First-principles data

At the DFT-LDA level, hexagonal VTa6SiC4 in P-6m2 (remark: doubtful: it includes the strain energy of another functional's geometry) shows an enthalpy of formation of -0.48 eV per atom.
According to MACE-MPA-0 (machine-learned potential), rhombohedral ordered TiPtGe0.5Si0.5 in R3m has a polycrystalline shear modulus in the Voigt-Reuss-Hill approximation of 57.37 GPa, a Hill Young's modulus EH of 154.6 GPa, an elastic tensor component C11 of 248.9 GPa, an elastic tensor component C12 of 131.6 GPa, an elastic tensor component C13 of 124.2 GPa and an elastic tensor component C33 of 259.6 GPa.
At the DFT-LDA level, rhombohedral HgMg6Te7 in R3m shows an electron effective mass m* of 0.12 m0.
According to SevenNet-0+D3(BJ) (machine-learned potential), beta-HgS has a longitudinal sound speed in the polycrystalline material of 2.907 km s⁻¹, a polycrystalline shear wave velocity of 0.991 km s⁻¹ and a Debye temperature (elastic) of 113.2 K. Experimentally, HgS (cinnabar, P3121) has a longitudinal speed of sound of 2.4 km/s and a transverse speed of sound of 1.27 km/s. Experimentally, HgS (phase not stated) has a Debye temperature of 152 K (calorimetric, extrapolated to 0 K).
At the PBE+D3(BJ) level, trigonal ordered Ga0.5Al0.5N in P3m1 (remark: doubtful: the result may owe much to the strain of another method's geometry) shows a calculated electronic band gap of 3.12 eV.
At the WC level, Ruddlesden-Popper ZrSr2O4 shows a hole conductivity effective mass (directional harmonic mean) of 1.429 m0.
According to RPBE, trigonal Ni2Co4Fe3Si3 in P-3m1 (+2% biaxial strain in the (0001) plane) has a magnetization M of 1.20 μ_B/atom.
At the DFT-LDA level, WReS2Se2 in Pm shows a volume of 18.0 Å³ per atom.
According to DFT-LDA, beta-MgCl2 in P-3m1 has a volume of 20.8 Å³ per atom. Experiment gives MgCl2 (P-3m1) a volume of 22.68 Å³/atom (diffraction).
At the rigid-ion Morse (force field) level, orthorhombic ZnMgSiO4 in Imma shows a polycrystalline shear modulus in the Voigt-Reuss-Hill approximation of 73.52 GPa and a Hill Young's modulus EH of 193.7 GPa.
At the revTPSS level, monoclinic ordered Si0.5Ge2.5P4 in Pm (at 4 GPa) shows a volume of 21.0 Å³ per atom.
At the DFT (PBE) level, TiPtSi in Pnma (-1.2% biaxial strain in the (100) plane) shows a strain-induced change in total energy of 4.812 meV/atom and an average in-plane stress (σxx + σyy)/2 (tensile > 0) of -4.223 GPa.
According to rev-vdW-DF2, alpha-SnSe in Pnma has a calculated direct band gap of 0.721 eV. In experiments on it, the smallest direct gap is 1.2 eV (orthorhombic, 300 K).
At the rev-vdW-DF2 level, monoclinic AlB2N3 in Cm (at 2 GPa) shows a longest Al–neighbour distance in the first coordination sphere of 1.983 Å and a volumetric change of -2.599 %.
At the PBE+D3(BJ) level, W3MoS2Se6 in P3m1 (-3% uniaxial strain along [1-100]) shows a strain-induced change in total energy of 11.65 meV/atom and a uniaxial stress (+ tensile, − compressive) of -6.533 GPa.
According to PET-OMat-S (machine-learned potential), YAlO3 in R-3c (+2.25% shear strain between [0001] and [1-100]) has a strain-induced change in total energy of 1.776 meV/atom and a shearing stress of 2.455 GPa.
According to r2SCAN meta-GGA, HgCdSe2 in P3m1 has a lowest zone-centre optic mode frequency (negative when imaginary) of 25.11 cm⁻¹.
At the PET-OMat-S (machine-learned potential) level, SnGe2Te3 in P-3m1 (+1.5% uniaxial strain along [11-20]) shows a volume of 29.0 Å³ per atom.
At the MACE-MPA-0 (machine-learned potential) level, tetragonal Ta2O5 in I4/mmm shows a volume of 19.0 Å³ per atom. Experimentally, Ta2O5 (Pmmm) has a volume of 12.73 Å³/atom (diffraction).
According to revTPSS, hexagonal ordered Ti0.5Zr0.5N in P-6m2 (+1% biaxial strain in the (10-10) plane) has a mean density of states in a window of roughly ±0.2 eV centred on EF of 0.274 states/eV per atom and a ⟨vF⟩ of 5.375 10⁵ m/s.
According to WC, a 2D sheet of WCu2S4 (+1% biaxial strain in its plane) has a valence band maximum below the vacuum level of 5.70 eV.
According to DFT (PBEsol), orthorhombic SnHf3O8 in Pmm2 (-2% uniaxial strain along [100]) has a hole conductivity effective mass (directional harmonic mean) of 1.380 m0.
According to DFT (PBE), orthorhombic Y2LuN3 in Immm (on the lattice of LuSc2N3) has an average nearest-neighbour interatomic distance of 2.289 Å and an average Y-site bond length (6 nearest neighbors) of 2.312 Å.
According to r2SCAN meta-GGA, monoclinic ordered Ga0.75Al0.25P0.25As0.75 in Cm (+2.4% biaxial strain in the (010) plane) has a longest As–neighbour distance in the first coordination sphere of 2.518 Å and a strain along the (010) plane normal of -1.126 %.